According to PBEsol, Ta2RuPt [Cmmm] has an electronic density of states near the Fermi level (within about 0.4 eV) of 0.606 states/eV per atom.
According to r2SCAN, USbS [I4/mmm, #139] has a magnetic moment of 0.9 μB/atom.
According to rev-vdW-DF2, CrP2Se6 [R3] (-1.5% biaxial strain in the (0001) plane) has an electronic density of states near the Fermi level (within about 0.2 eV) of 0.483 states/eV per atom, a spin polarization near the Fermi level of 83.03 %, a largest local spin magnetic moment μ_spin of 2.492 μB, an elastic strain energy of 2.818 meV per atom and a half-trace of the in-plane stress tensor (compression negative) of -1.268 GPa.
Experiment gives TaS2 (Fmm2) a volume of 35.06 Å³/atom (diffraction). At the optB88-vdW level, 1T-tantalum(IV) sulfide shows a cell volume per atom of 20 Å3/atom.
At the PET-OMat-S (machine-learned potential) level, BiSn₂SbTe₅ [P1, #1] shows a cell volume per atom of 36 Å3/atom.
According to HSE06, AuPd₂Te₆ [P3̄1m, #162] ((0001)-plane biaxial strain: -2.4%) (remark: doubtful) has an electronic density of states near the Fermi level (within about 0.2 eV) of 0.447 states/eV per atom.
At the MACE-MPA-0 (machine-learned potential) level, Pb₂Pd₄Mg₃ [P3̄m1, #164] shows a cell volume per atom of 19 Å3/atom.
According to PBEsol, LaYTa2O8 [C2] (+1% biaxial strain in the (001) plane) (remark: doubtful) has an effective mass of electrons of 1.31 m_e.
According to HSE06+D3, C₈O₄Te₂ [Pnnm, #58] ((001)-plane biaxial strain: +2%) has a cell volume per atom of 18 Å3/atom.
According to PBEsol, NiMn₂Ge [P4/mmm, #123] (remark: without LO-TO splitting) has a highest phonon wavenumber at q = 0 (without LO–TO splitting) of 301 cm-1.
At the r2SCAN level, Au₂Pd₆V [C2/m, #12] shows an electronic density of states near the Fermi level (within about 0.2 eV) of 0.798 states/eV per atom, a spin polarization near the Fermi level of 33.67 % and a largest local spin magnetic moment μ_spin of 1.909 μB.
According to r2SCAN, In₄NP₂As [Pm, #6] ((100)-plane biaxial strain: -1%) has a d_max from As to its first coordination shell of 2.661 angstrom and a strain component in the direction normal to (100) of 0.574 %.
According to PBEsol, Sn₂AgNi₃Sb [Cm, #8] ((100)-plane biaxial strain: -3%) has an electronic density of states near the Fermi level (within about 0.2 eV) of 0.477 states/eV per atom, an elastic strain energy of 15.58 meV per atom and a half-trace of the in-plane stress tensor (compression negative) of -4.708 GPa.
According to PBEsol, B2SbAs [Cm] (Cm order with 56% unlike pairs) has a calculated band gap of 0.6 eV.
At the HSE06+D3 level, CH₃F₂NOS [P1̄, #2] shows a calculated lowest direct band-gap energy E_dir of 7.052 eV.
At the HSE06 level, molybdenum (Mo) [I4/mmm, #139] shows an electronic density of states near the Fermi level (within about 0.4 eV) of 0.624 states/eV per atom.